DFT results

According to GGA-PBEsol, Mo6Co7 (space group R-3m) has an average volume per atom of 12.3 Å³/atom. Experimentally, it has a volume of 12.90 Å³/atom (diffraction).

According to SevenNet-l3i5 (machine-learned potential), NiFeCo2S6 (space group R3, No. 146) (+1.5% [0001] uniaxial strain) has an average volume per atom of 14.2 Å³/atom.

According to optPBE-vdW, CuCa (space group P63/mmc, No. 194) has an average volume per atom of 26.8 Å³/atom.

At the MEAM (force field) level, Ni2Fe7 (space group P-3m1, No. 164) shows an average volume per atom of 11.7 Å³/atom.

According to SevenNet-l3i5 (machine-learned potential), TiCo4Pt (space group F-43m) (-0.5% biaxial strain in the (111) plane) has an average volume per atom of 12.3 Å³/atom.

According to r²SCAN, ordered Sc2Si0.5Ge0.5Se (space group P2/m, No. 10) has an average volume per atom of 20.8 Å³/atom.

At the HSE level, anti-K2NiF4-type Bi2Ca4O (ε_biax = +3% in the (100) plane) shows an average volume per atom of 27.8 Å³/atom.

According to GGA-PBEsol, Mn2NiIn3 (space group P4/mmm) (+3% biaxial strain in the (110) plane) has an average volume per atom of 16.6 Å³/atom.

According to r²SCAN, Sn2Y (space group Cmcm, No. 63) (ε_biax = +2.4% in the (001) plane) has an average volume per atom of 27.2 Å³/atom.

According to GGA-PBEsol, Al3GaBN5 (space group R3m, No. 160) has an average volume per atom of 9.8 Å³/atom.

According to r²SCAN, Al2Fe9Si (space group P-3m1, No. 164) has an average volume per atom of 11.9 Å³/atom.

At the r²SCAN level, Mg3CoO4 (space group Cmmm) shows an average volume per atom of 9.4 Å³/atom.

According to r²SCAN, HgMg5O6 (space group C2/m, No. 12) has an average volume per atom of 10.2 Å³/atom.

According to HSE, RbCs2SbF6 (space group Fm-3m, No. 225) has an average volume per atom of 23.3 Å³/atom.

According to r²SCAN, Mg2Hf2C (space group R-3m, No. 166) has an average volume per atom of 19.8 Å³/atom.

According to GGA-PBEsol, ZrCaSeO6 (space group P312, No. 149) (ε_biax = +1.6% in the (11-20) plane) has an average volume per atom of 13.1 Å³/atom.

According to HSE, Ag3Co2Sc3 (space group P-62m, No. 189) has an average volume per atom of 17.2 Å³/atom.

At the MACE-MPA-0 (machine-learned potential) level, AlHf2O (space group P63/mmc, No. 194) shows an average volume per atom of 15.6 Å³/atom.

According to r²SCAN, D022 NbAl3 (space group I4/mmm) has an average volume per atom of 15.8 Å³/atom.

At the GGA-PBEsol level, Ba4Ge3O10 (space group I4/mmm) shows an average volume per atom of 13.0 Å³/atom.

At the PET-OMAD-S (machine-learned potential) level, ordered In0.5Ga0.5Te0.75S0.25 (space group Fmm2, No. 42) shows an average volume per atom of 27.3 Å³/atom.

According to GGA-PBEsol, D03 SnNi3 has an average volume per atom of 12.5 Å³/atom. Measurements on it find a volume of 13.37 Å³/atom (diffraction).

According to HSE, YCa2S3 (space group P-3m1, No. 164) has an average volume per atom of 22.1 Å³/atom.

According to HSE, MoHgBa2O6 (space group I4/m, No. 87) has an average volume per atom of 14.9 Å³/atom.

At the GGA-PBEsol level, Ti2N2Se (space group P63/mmc, No. 194) shows an average volume per atom of 12.5 Å³/atom.

At the HSE level, CsRbAu2SSe (space group Amm2) shows an average volume per atom of 38.7 Å³/atom.

According to HSE, HgZn2S2Te (space group I-4m2, No. 119) (at 1.5 GPa) has an average volume per atom of 24.2 Å³/atom.

According to r²SCAN, ordered YP0.25Sb0.75 (space group Cmmm, No. 65) has an average volume per atom of 28.1 Å³/atom.

At the GGA-PBEsol level, PbB2ZrO6 (space group R-3, No. 148) shows an average volume per atom of 12.3 Å³/atom.

At the PET-MAD-S 1.6 (machine-learned potential) level, CuLa2O4 (space group Cmce, No. 64) shows an average volume per atom of 13.5 Å³/atom. In the lab, CuLa2O4 (Cmce) shows a volume of 13.58 Å³/atom (diffraction).

According to MACE-MPA-0 (machine-learned potential), LuCsTe2 (space group P63/mmc, No. 194) has an average volume per atom of 39.0 Å³/atom.

At the SOGGA level, ErRbS2 (space group R-3m, No. 166) (remark: doubtful: the cell may not be fully relaxed) shows an average volume per atom of 26.0 Å³/atom. Experimentally, ErRbS2 (R-3m) has a volume of 26.67 Å³/atom (293 K, diffraction).